Crystal & Space group & System & measured & Theory & Remark & ω_max(Γ) [cm^-1] \\
\hline
gamma-TiAl & - & - & - & MACE-MPA-0 (machine-learned potential) & without LO-TO splitting & 290 \\
Sr2PtO4 & Cmmm & - & - & r2SCAN & without LO-TO splitting & 531 \\
Br4 Cs1 Ge1 Rb1 & I4mm, no. 107 & - & - & PBEsol & without LO-TO splitting & 130 \\
Co2 Ga1 V1 & P4/mmm, no. 123 & - & - & SevenNet-l3i5 (machine-learned potential) & without LO-TO splitting & 261 \\
C1 N3 Nb2 Ta2 & Pmm2, no. 25 & - & - & PBEsol & without LO-TO splitting & 645 \\
ordered Mg0.25Cd0.25Hg0.5Te & I-42m, no. 121 & - & - & PBEsol & without LO-TO splitting & 243 \\
ordered Hf0.5Ti1.5Ge & I4mm, no. 107 & - & - & PBEsol & without LO-TO splitting & 325 \\
ordered Si0.5Ge0.375Sn0.125 & Cm, no. 8 & - & - & PBEsol & without LO-TO splitting & 489 \\
ReB2-type RuB2 & P6_3/mmc, no. 194 & +2% uniaxial strain along [0001], other dimensions held & - & PBEsol & without LO-TO splitting & 673 \\
MnGe & P213 & - & - & HSE06 & doubtful; without LO-TO splitting & 212 \\
As1 Ga7 P2 Sb4 & R3m, no. 160 & - & - & r2SCAN & without LO-TO splitting & 351 \\
Nb1 Sn1 Y1 & P4/nmm, no. 129 & - & - & PET-MAD-S 1.6 (machine-learned potential) & without LO-TO splitting & 193 \\
MoSi2-type Ti2Pd & - & +1.5% biaxial strain in the (110) plane & - & PBEsol & without LO-TO splitting & 310 \\
Ge3 Mg1 S2 Se2 & R-3m, no. 166 & - & - & MACE-MPA-0 (machine-learned potential) & without LO-TO splitting & 255 \\
Sr2AlAsO6 & Fm-3m & -1% uniaxial strain along [111] & - & PBEsol & without LO-TO splitting & 798 \\
ordered BaSe0.25Te0.75 & Pmmm, no. 47 & at 3 GPa & - & PBEsol & without LO-TO splitting & 132 \\
Ba2 Co1 Ga1 & R3m, no. 160 & - & - & PBEsol & without LO-TO splitting & 201 \\
Bi2 Ge1 Sn1 Te5 & R3m, no. 160 & +2.4% uniaxial strain along [1-100] & - & rVV10 & without LO-TO splitting & 157 \\
ordered Sn0.4Si0.2Ge0.4 & R3m, no. 160 & - & - & PBEsol & without LO-TO splitting & 356 \\
Cd2 O7 Sb2 & C2/m, no. 12 & - & - & PBEsol & without LO-TO splitting & 822 \\
ZrSi2-type HfSi2 & - & +1% biaxial strain in the (010) plane & - & PBEsol & without LO-TO splitting & 430 \\
Ag1 Al2 Pd1 & Fm-3m, no. 225 & - & - & EAM (force field) & without LO-TO splitting & 215 \\
FeSi-type CoSi & - & - & highest zone-centre phonon = 423.4 cm⁻¹ (B20 cubic, single crystal, 40 K, inelastic neutron scattering) & r2SCAN & without LO-TO splitting & 441 \\
ordered PbS0.2Se0.2Te0.6 & R3m, no. 160 & - & - & PBEsol & without LO-TO splitting & 187 \\
O1 S2 Y2 & Cmc2_1, no. 36 & - & - & r2SCAN+D3(BJ) & without LO-TO splitting & 453 \\
Ta1 Zn3 & P-6m2, no. 187 & - & - & PBEsol & without LO-TO splitting & 224 \\
Al1 B1 N1 P1 & Pmc2_1, no. 26 & - & - & PBEsol & without LO-TO splitting & 888 \\
ordered Sr0.25Ba0.75S & R-3m, no. 166 & on the lattice of SrPb3S4 & - & PBEsol & without LO-TO splitting & 291 \\
S3 Ti1 & Cmcm, no. 63 & -0.75% biaxial strain in the (010) plane & unstrained S3 Ti1 (type B, P21/m): highest zone-centre phonon = 559 cm⁻¹ (Ag diatomic stretching mode, Raman scattering) & LDA & without LO-TO splitting & 540 \\
Y2Cu2Ga & Cmmm & - & - & MACE-MPA-0 (machine-learned potential) & without LO-TO splitting & 191 \\
HfZrCGe & P-6m2 & - & - & PBEsol & without LO-TO splitting & 587 \\
As1 Au1 & Cmcm, no. 63 & - & - & r2SCAN & without LO-TO splitting & 180 \\